Simulation summary

PdPtSi<sub>2</sub> in P2<sub>1</sub>/m, monoclinic, keeping the PdNiSi<sub>2</sub> lattice by WC -> calculated bandgap energy 0.00 eV
TaNbSe5 in I4mm, at 6 GPa by PBEsol -> density 6.199 g/cm3, average nearest-neighbor distance 2.424 Å, shortest Nb–neighbor distance in the first coordination shell 2.375 Å, largest Nb–ligand distance in the first coordination shell 2.462 Å, relative volume change -34.19 %
AlTaO<sub>4</sub> in Cmmm, orthorhombic, [100], [001] shear strain component = +1.8% by HSE06@PBE -> calculated bandgap energy 3.74 eV
Ba<sub>2</sub>ZrRuO<sub>6</sub> in P4/mmm, tetragonal by SevenNet-0 (machine-learned potential) (remark: without LO-TO splitting) -> maximum zone-center phonon frequency (no LO-TO splitting) 621 cm^-1
Cr<sub>3</sub>Ru<sub>3</sub>P<sub>2</sub> in Pm, monoclinic by PET-OMat-S (machine-learned potential) -> lowest q = 0 optical phonon frequency ν<sub>opt</sub> (minus sign if imaginary) 102.3 cm^-1
La<sub>2</sub>Ag<sub>2</sub>ZnSn in Pc, monoclinic by PET-OMat-S (machine-learned potential) -> lowest q = 0 optical phonon frequency ν<sub>opt</sub> (minus sign if imaginary) 40.83 cm^-1
LaAlO3 in I4/mcm, +1.5% uniaxial strain along [001] by PBE -> mean lateral strain ε<sub>lat</sub> -0.422 %
ZrC<sub>12</sub> in Fm-3m, cubic by RPBE (remark: doubtful: it includes the strain energy of another functional's geometry) -> formation energy from the elements 2.10 eV per atom
Zr<sub>4</sub>Al<sub>3</sub>C<sub>6</sub> in P6<sub>3</sub>/mmc, hexagonal, +3% [0001] uniaxial strain by r2SCAN -> mean lateral strain ε<sub>lat</sub> -0.477 %
Ba<sub>2</sub>ZrTiO<sub>6</sub> in Fm-3m, cubic, initial space group: Fm-3m by PBEsol (remark: without LO-TO splitting) -> maximum zone-center phonon frequency (no LO-TO splitting) 770 cm^-1
zinc blende BP by PBEsol -> mean atomic volume 11.6 Å^3/atom; vs expt.: volume 11.68 Å³/atom (diffraction)
RbHg4As3 in P4/mmm by PET-OMat-S (machine-learned potential) (remark: doubtful: it relaxed to a cell whose proportions differ from the given one's by over 8%) -> Voigt–Reuss–Hill shear modulus 6.03 GPa, VRH-averaged elastic modulus E 16.97 GPa, elastic stiffness constant C<sub>11</sub> 39.86 GPa, elastic stiffness constant C<sub>12</sub> 26.39 GPa, elastic stiffness constant C<sub>13</sub> 25.48 GPa, elastic stiffness constant C<sub>33</sub> 40.25 GPa
ilmenite-type ZnTiO<sub>3</sub> by r2SCAN (remark: doubtful) -> electron band mass 3.41 m0
Hf<sub>2</sub>SSe<sub>3</sub>, isolated sheet, in-plane ε<sub>xx</sub> = ε<sub>yy</sub> = +6% by CHGNet 0.3.0 (machine-learned potential) (remark: without LO-TO splitting) -> maximum zone-center phonon frequency (no LO-TO splitting) 229 cm^-1
Ga<sub>3</sub>PAs<sub>2</sub> in Imm2, orthorhombic by HSE06@PBE -> calculated min. direct gap 1.340 eV
Ti<sub>2</sub>CTe<sub>2</sub> in I4/mmm, tetragonal by r2SCAN (remark: doubtful: it includes the strain energy of another functional's geometry) -> formation energy from the elements -0.60 eV per atom